Calculated properties

N12-SX gives HgSnAs (C2) a computed band gap of 0.00 eV. GW (G0W0@r²SCAN) gives Ca<sub>2</sub>CdPBi (Cmc2<sub>1</sub>) a computed band gap of 1.08 eV. DFT-HSE06 predicts that HfIrSn (P-62m) has a computed band gap of 0.00 eV. M06-2X gives Ga<sub>4</sub>Al<sub>2</sub>AsSb<sub>5</sub> (C2) (+1% biaxial strain in the (001) plane) a computed band gap of 3.26 eV. LAK predicts that Ga2CrTeO8 (Cmmm) ((001) biaxial strain, ε = +1.2%) has a computed band gap of 0.43 eV. PBEsol+DMFT predicts that La<sub>2</sub>PdCuO<sub>6</sub> (R-3) (+1% biaxial strain in the (0001) plane) has a computed band gap of 1.02 eV. DFT-r2SCAN predicts that FeRu<sub>5</sub>Si<sub>4</sub> (P4/mmm) (remark: not the ground state) has a computed band gap of 0.00 eV. rSCAN predicts that Mn<sub>2</sub>CoIn (F-43m) (+1.2% biaxial strain in the (001) plane) (remark: doubtful) has a computed band gap of 0.00 eV. LAK predicts that ordered WS<sub>0.5</sub>Se<sub>1.5</sub> (C2/m) has a computed band gap of 1.14 eV. M11 gives SrMnCl<sub>4</sub> (P2/m) a computed band gap of 10.27 eV. MS-PBEl gives ordered Hf<sub>0.75</sub>Ti<sub>0.25</sub>Pd<sub>3</sub> (P-3m1) a computed band gap of 0.00 eV. DFT-HSE06 gives yttrium gallium garnet (YGG) a computed band gap of 5.36 eV. As measured, Y3Ga5O12 (Ia-3d) has an optical gap of 5.5 eV (295 K, absorption onset). DFT-PBEsol gives TiNb<sub>6</sub>In (Amm2) a computed band gap of 0.00 eV. GW (G0W0@HSE06) predicts that AsNS<sub>2</sub>Cl<sub>6</sub> (Immm) (on the lattice of SbNS2Cl6) has a computed band gap of 4.14 eV. AM05 predicts that Na2O (Pnma) has a computed band gap of 2.08 eV. HISS gives C<sub>10</sub>H<sub>10</sub>Br<sub>4</sub> (P2<sub>1</sub>/c) a computed band gap of 4.24 eV. evGW@r²SCAN gives LaNaSeSO<sub>8</sub> (P3m1) (on the lattice of LaAgSeSO8) a computed band gap of 8.63 eV. rev-vdW-DF2 predicts that CO (Pnma) has a computed band gap of 5.36 eV. DFT-HSE06 predicts that β-BiFeO3 (Pnma) (at 4 GPa) (remark: not the ground state) has a computed band gap of 1.96 eV. HSE06+D3 predicts that SeO2 (Pmc21) has a computed band gap of 5.18 eV. sX-LDA gives C<sub>6</sub>H<sub>8</sub>N<sub>2</sub>O<sub>2</sub> (P2<sub>1</sub>/c) a computed band gap of 2.88 eV. DFT-HSE06 predicts that PtTi (Pnma) has a computed band gap of 0.00 eV. DFT-HSE06 predicts that Hg4ZnBeS2Se4 (Cm) has a computed band gap of 1.04 eV. DD-r²SCANH predicts that SBr<sub>3</sub> (Cm) has a computed band gap of 2.89 eV.